Simulation summary

Calculations on Sr₃LaScN₄ (C2/c, monoclinic) with DFT-r2SCAN yield a calculated electronic band gap of 1.4 eV.
With PBEsol+DMFT at 600 K with a fixed double counting, we obtain for Fe2PdSe3 (Cmme) (double counting: fixed, kelvin: 600) a magnetic-ion PDOS normalized to the total DOS at the poorer DMFT gap edge (0 when the gap is absent or determined by a wide band) of 0.00 %.
Calculations on Sn₃Si (P-1, triclinic) with DFT-r2SCAN yield a volume per atom of 31 Å3/atom.
Calculations on Ba3SrSc2Os2O12 (Pn-3m) with DFT-r2SCAN yield an energy gain ΔE of the lowest spin order identified, collinear or noncollinear, vs. the candidate's own order of 8.2 meV per magnetic atom, a frozen-geometry noncollinear (NCL) energy gain of 3.9 meV per magnetic atom, an angle between the nearest non-collinear spins of 121 deg, an energy gain of noncollinear order over the lowest collinear state of 3.9 meV per magnetic atom, a stabilisation energy of non-coplanar magnetic order with respect to the lowest-energy planar or collinear order of 3.9 meV per magnetic atom and an energy of the FM state above the lowest magnetic order (collinear or noncollinear) of 100 meV per magnetic atom.
Calculations on Y3ThH6 (R-3m) with r²SCANh yield a volume per atom of 14 Å3/atom.
Calculations on ZnZrN (Pmma) with DFT-r2SCAN yield a heat of formation of -1.3 eV per atom.
Calculations on BaLaNbO₅ (P-1, triclinic) with DFT-r2SCAN yield a calculated electronic band gap of 3.9 eV.
With r²SCAN+U, we obtain for Sr₂YMnO₅ (Pmma, orthorhombic) a max. atomic moment of 3.11 μB, a magnetization of 0.00 T and a magnetic energy difference ΔE = E_other − E_FM (lowest-energy other order) of -10 meV per magnetic atom.
With r²SCAN+D4, we obtain for the (011) surface plane of cyclododecasulfur (S) a surface energy per unit area of 0.1 J m-2.
Calculations on LiSr₂FeN₂ (P4₂/mmc, tetragonal) with DFT-r2SCAN yield a bulk modulus B of 65 GPa.
With DFT-r2SCAN, we obtain for ZnGeF₄ (P2₁, monoclinic) a heat of formation of -2.4 eV per atom.
Calculations on Ni₄P₅ (C2/m, monoclinic) (spin-restricted) with r²SCAN+rVV10 yield a volumetric mass density of 5.67 g cm⁻³, a cohesion energy of 4.58 eV per atom and a D(E_F) of 0.328 per eV per atom.
With DFT-HSE06, we obtain for CoF₃ (C2/c, monoclinic) a calculated minimum direct energy gap of 4.13 eV, a volumetric mass density of 3.72 g cm⁻³ and a decomposition energy ΔE_d (compound minus competing phases) of -165 meV per atom. Measurements on CoF3 (hexagonal, R-3c) find a density of 3.88 g/cm³.
Calculations on La₂CoTiS₅ (Pnma, orthorhombic) with r²SCAN+rVV10 yield a volume per atom of 20 Å3/atom.
With r²SCAN+rVV10, we obtain for Hf₆AlP₂ (P2₁/c, monoclinic) a volumetric mass density of 11.73 g cm⁻³, a decomposition energy ΔE_d (compound minus competing phases) of -30 meV per atom, a cohesion energy of 6.57 eV per atom and a D(E_F) of 0.23 per eV per atom.
With DFT-r2SCAN, we obtain for CoNiAs (Amm2, orthorhombic) a heat of formation of -0.1 eV per atom.
Calculations on CoRuWTe₆ (P-1, triclinic) with r²SCAN+rVV10 yield a heat of formation of -0.2 eV per atom.
With r²SCAN+rVV10, we obtain for HfFe3As4 (P-3m1) a calculated electronic band gap of 0.0 eV.
With AFQMC on cohesion (with the RPA's size correction), we obtain for Mg₃BN₃ (P6₃/mmc, hexagonal) an atomisation energy per atom calculated with AFQMC of 4.59 eV per atom and a correlation fraction of the cohesive energy (E_coh^corr/E_coh) of 35 %.
With DFT-r2SCAN, we obtain for zinc-blende MnTe a bulk modulus B of 40 GPa. Experiment gives MnTe (F-43m) a bulk modulus of 37 GPa (film, from Brillouin-scattering elastic constants).
With the RPA on the volume (on r²SCAN's orbitals), we obtain for Pd₃AgH₄ (Fm-3m, cubic) a RPA atomic volume of 9.64 Å3/atom.
With r²SCAN+U, we obtain for CoGaNbO₆ (P-1, triclinic) a heat of formation of -2.0 eV per atom.
With DFT-r2SCAN, we obtain for In4B (P2/m) a volume per atom of 23 Å3/atom.
Calculations on the (312) surface of FeGe2 (I4/mcm) with DFT-PBEsol yield a surface energy per unit area of 1.5 J m-2.